Simulation summary

We ran r2SCAN on Ca2PtAu3Ga4 (P-4m2) (remark: metallic, and in good metals electrons carry most of the heat) and found that its ratio of bulk modulus to shear modulus is 3.79, its speed of longitudinal sound waves is 3.56 km s⁻¹, its transverse sound velocity is 1.57 km s⁻¹, its average sound velocity is 1.77 km s⁻¹, its θ_Debye is 195 K and its glass limit of κ_lat is 0.51 W/(m·K).
We ran r2SCAN on Ti2VCu (P4/mmm) (remark: metallic, and in good metals electrons carry most of the heat) and found that its ratio of bulk modulus to shear modulus is 2.67, its speed of longitudinal sound waves is 5.74 km s⁻¹, its transverse sound velocity is 2.87 km s⁻¹, its average sound velocity is 3.22 km s⁻¹, its θ_Debye is 388 K and its glass limit of κ_lat is 1.0 W/(m·K).
When Sc3NiSi3 (C2/m) is calculated with r2SCAN (remark: metallic, and in good metals electrons carry most of the heat), the ratio of bulk modulus to shear modulus is 1.53, the speed of longitudinal sound waves is 7.49 km s⁻¹, the transverse sound velocity is 4.42 km s⁻¹, the average sound velocity is 4.90 km s⁻¹, the θ_Debye is 571 K and the glass limit of κ_lat is 1.4 W/(m·K).
We ran r2SCAN+rVV10 on ordered Ta1.5Nb0.5Se (P4mm) (remark: metallic, and in good metals electrons carry most of the heat) and found that its ratio of bulk modulus to shear modulus is 1.67, its speed of longitudinal sound waves is 3.64 km s⁻¹, its transverse sound velocity is 2.10 km s⁻¹, its average sound velocity is 2.33 km s⁻¹, its θ_Debye is 261 K and its glass limit of κ_lat is 0.62 W/(m·K).
We ran r2SCAN+rVV10 on mackinawite (iron(II) sulfide) (P4/nmm) and found that its ratio of bulk modulus to shear modulus is 1.49, its speed of longitudinal sound waves is 3.96 km s⁻¹, its transverse sound velocity is 2.36 km s⁻¹, its average sound velocity is 2.61 km s⁻¹, its θ_Debye is 294 K and its glass limit of κ_lat is 0.69 W/(m·K). Measurements on it find a Debye temperature of 253.7 K (single crystal, calorimetric, T^3 term of heat capacity).
When CFTS (P-42m) is calculated with r2SCAN, the ratio of bulk modulus to shear modulus is 2.54, the speed of longitudinal sound waves is 5.08 km s⁻¹, the transverse sound velocity is 2.58 km s⁻¹, the average sound velocity is 2.89 km s⁻¹, the θ_Debye is 319 K and the glass limit of κ_lat is 0.78 W/(m·K).
We ran r2SCAN on Cu8Zn2Al (C2/m) (remark: metallic, and in good metals electrons carry most of the heat) and found that its ratio of bulk modulus to shear modulus is 3.03, its speed of longitudinal sound waves is 5.04 km s⁻¹, its transverse sound velocity is 2.41 km s⁻¹, its average sound velocity is 2.71 km s⁻¹, its θ_Debye is 352 K and its glass limit of κ_lat is 1.0 W/(m·K).
We ran r2SCAN on VCr2B6 (P6/mmm) (remark: metallic, and in good metals electrons carry most of the heat) and found that its ratio of bulk modulus to shear modulus is 1.13, its speed of longitudinal sound waves is 10.2 km s⁻¹, its transverse sound velocity is 6.52 km s⁻¹, its average sound velocity is 7.17 km s⁻¹, its θ_Debye is 1076 K and its glass limit of κ_lat is 3.3 W/(m·K).
When Y10Sn3As3 (P-62m) is calculated with r2SCAN (remark: metallic, and in good metals electrons carry most of the heat), the ratio of bulk modulus to shear modulus is 1.53, the speed of longitudinal sound waves is 4.79 km s⁻¹, the transverse sound velocity is 2.83 km s⁻¹, the average sound velocity is 3.13 km s⁻¹, the θ_Debye is 313 K and the glass limit of κ_lat is 0.66 W/(m·K).
We ran r2SCAN+rVV10 on Ga4SnSb2Se (I-42m) and found that its ratio of bulk modulus to shear modulus is 1.70, its speed of longitudinal sound waves is 4.18 km s⁻¹, its transverse sound velocity is 2.40 km s⁻¹, its average sound velocity is 2.66 km s⁻¹, its θ_Debye is 263 K and its glass limit of κ_lat is 0.55 W/(m·K).
When C9H21Bi (Pc) is calculated with r2SCAN+rVV10, the ratio of bulk modulus to shear modulus is 1.88, the speed of longitudinal sound waves is 2.76 km s⁻¹, the transverse sound velocity is 1.54 km s⁻¹, the average sound velocity is 1.71 km s⁻¹, the θ_Debye is 248 K and the glass limit of κ_lat is 0.77 W/(m·K).
When Dy2Co3Si5 (C2/c) is calculated with r2SCAN (remark: metallic, and in good metals electrons carry most of the heat), the ratio of bulk modulus to shear modulus is 1.57, the speed of longitudinal sound waves is 6.16 km s⁻¹, the transverse sound velocity is 3.61 km s⁻¹, the average sound velocity is 4.01 km s⁻¹, the θ_Debye is 489 K and the glass limit of κ_lat is 1.3 W/(m·K).
We ran r2SCAN on Ba5AgAu2 (I4/mcm) (remark: metallic, and in good metals electrons carry most of the heat) and found that its ratio of bulk modulus to shear modulus is 3.45, its speed of longitudinal sound waves is 2.13 km s⁻¹, its transverse sound velocity is 0.97 km s⁻¹, its average sound velocity is 1.10 km s⁻¹, its θ_Debye is 96 K and its glass limit of κ_lat is 0.19 W/(m·K).
We ran r2SCAN on Zr5AuZn4 (P4/mmm) (remark: metallic, and in good metals electrons carry most of the heat) and found that its ratio of bulk modulus to shear modulus is 2.84, its speed of longitudinal sound waves is 4.64 km s⁻¹, its transverse sound velocity is 2.27 km s⁻¹, its average sound velocity is 2.55 km s⁻¹, its θ_Debye is 286 K and its glass limit of κ_lat is 0.73 W/(m·K).
We ran r2SCAN on YNi4Pt (Cmmm) (remark: metallic, and in good metals electrons carry most of the heat) and found that its ratio of bulk modulus to shear modulus is 2.16, its speed of longitudinal sound waves is 5.27 km s⁻¹, its transverse sound velocity is 2.82 km s⁻¹, its average sound velocity is 3.15 km s⁻¹, its θ_Debye is 387 K and its glass limit of κ_lat is 1.0 W/(m·K).
We ran r2SCAN on K3Cu2HP4O14 (P-1) and found that its ratio of bulk modulus to shear modulus is 1.73, its speed of longitudinal sound waves is 5.08 km s⁻¹, its transverse sound velocity is 2.90 km s⁻¹, its average sound velocity is 3.23 km s⁻¹, its θ_Debye is 404 K and its glass limit of κ_lat is 1.1 W/(m·K).
When FePd12Cu3 (P4/mmm) is calculated with r2SCAN (remark: metallic, and in good metals electrons carry most of the heat), the ratio of bulk modulus to shear modulus is 3.23, the speed of longitudinal sound waves is 4.77 km s⁻¹, the transverse sound velocity is 2.23 km s⁻¹, the average sound velocity is 2.51 km s⁻¹, the θ_Debye is 309 K and the glass limit of κ_lat is 0.88 W/(m·K).
We ran r2SCAN on CaTa2Ru3 (P4/mmm) (remark: metallic, and in good metals electrons carry most of the heat) and found that its ratio of bulk modulus to shear modulus is 1.77, its speed of longitudinal sound waves is 4.83 km s⁻¹, its transverse sound velocity is 2.74 km s⁻¹, its average sound velocity is 3.05 km s⁻¹, its θ_Debye is 352 K and its glass limit of κ_lat is 0.86 W/(m·K).
We ran r2SCAN+U on BaMnSnF6 (P3) and found that its ratio of bulk modulus to shear modulus is 2.23, its speed of longitudinal sound waves is 3.99 km s⁻¹, its transverse sound velocity is 2.11 km s⁻¹, its average sound velocity is 2.36 km s⁻¹, its θ_Debye is 282 K and its glass limit of κ_lat is 0.73 W/(m·K).
When Pt4GaSi3 (Pm) is calculated with r2SCAN (remark: metallic, and in good metals electrons carry most of the heat), the ratio of bulk modulus to shear modulus is 2.37, the speed of longitudinal sound waves is 4.76 km s⁻¹, the transverse sound velocity is 2.47 km s⁻¹, the average sound velocity is 2.77 km s⁻¹, the θ_Debye is 332 K and the glass limit of κ_lat is 0.88 W/(m·K).
We ran r2SCAN on Au7Ga (Fm-3m) (remark: metallic, and in good metals electrons carry most of the heat) and found that its ratio of bulk modulus to shear modulus is 10.9, its speed of longitudinal sound waves is 3.07 km s⁻¹, its transverse sound velocity is 0.88 km s⁻¹, its average sound velocity is 1.00 km s⁻¹, its θ_Debye is 115 K and its glass limit of κ_lat is 0.40 W/(m·K).
We ran r2SCAN+U on clinopyroxene manganese metagermanate and found that its ratio of bulk modulus to shear modulus is 2.28, its speed of longitudinal sound waves is 6.12 km s⁻¹, its transverse sound velocity is 3.22 km s⁻¹, its average sound velocity is 3.60 km s⁻¹, its θ_Debye is 469 K and its glass limit of κ_lat is 1.3 W/(m·K). In experiments on MnGeO3 (ilmenite structure, R-3), the longitudinal speed of sound is 6.96 km/s (polycrystal) and the transverse speed of sound is 3.61 km/s (polycrystal). In experiments on MnGeO3 (orthopyroxene (enstatite type), Pbca), the Debye temperature is 230 K (calorimetric, from heat capacity between 15.6 and 29 K).
We ran r2SCAN on ordered Ba0.5Sr0.5AgSF (P4mm) and found that its ratio of bulk modulus to shear modulus is 2.15, its speed of longitudinal sound waves is 4.19 km s⁻¹, its transverse sound velocity is 2.24 km s⁻¹, its average sound velocity is 2.51 km s⁻¹, its θ_Debye is 275 K and its glass limit of κ_lat is 0.66 W/(m·K).
When Ti10VBi5 (I422) is calculated with r2SCAN (remark: metallic, and in good metals electrons carry most of the heat), the ratio of bulk modulus to shear modulus is 1.82, the speed of longitudinal sound waves is 4.42 km s⁻¹, the transverse sound velocity is 2.49 km s⁻¹, the average sound velocity is 2.77 km s⁻¹, the θ_Debye is 307 K and the glass limit of κ_lat is 0.72 W/(m·K).